First-principles data

With optB86b-vdW, we obtain for SiO2 (P21/c) a calculated Eg (direct) of 5.633 eV. In experiments on SiO2 (P42/mnm), the optical gap is 8.75 eV (single crystal, 290 K, optical absorption threshold).

With r2SCAN, we obtain for the (001) surface plane of tetragonal CrW2 (I4/mmm) (13.7 Å thick film) a near-Fermi-level density of states (DOS, window half-width ≈ 0.2 eV) of 0.793 states/eV per atom.

With PET-MAD-S 1.6 (machine-learned potential), we obtain for trigonal Hg2STe2Zn (P3m1) a cell volume per atom of 29.9 Å^3/atom.

Calculations on a neutral Ti vacancy defect (VTi) (site 3 of 3) in trigonal ordered Zr0.5Ti1.5CS (P3m1) (supercell of 32 atoms) with r2SCAN yield a near-Fermi-level density of states (DOS, window half-width ≈ 0.4 eV) of 0.320 states/eV per atom.

Calculations on monoclinic S2Se2Sn2Te2Ti (C2/m) with PET-OMat-S (machine-learned potential) (remark: doubtful: it includes the strain energy of another functional's geometry) yield a formation energy of -0.45 eV atom⁻¹.

With PBEsol, we obtain for hexagonal AuGdSn (P63mc) a unit-cell edge length a of 4.663 angstrom, a c lattice constant of 7.386 angstrom, a ρ of 11.29 g cm⁻³, a mean nearest-neighbor separation of 2.858 angstrom and a shortest interatomic distance d_min of 2.785 angstrom. In experiments on it, a = 4.66, c = 7.43 Å (powder X-ray diffraction).

With HSE06, we obtain for orthorhombic ordered Cd0.75Mg0.25S0.75Se0.25 (Pmm2) a unit-cell edge length a of 4.173 angstrom, a cell length b of 4.173 angstrom, a c lattice constant of 11.75 angstrom, a ρ of 4.356 g cm⁻³, a mean nearest-neighbor separation of 2.531 angstrom and a mean separation ⟨d⟩ between magnesium and its 4 closest neighbors of 2.464 angstrom.

Calculations on F incorporated on the O sublattice (F_O) in rutile O2V (P42/mnm) (site fraction 1/16) with PBEsol yield a substitution energy of -0.87 eV.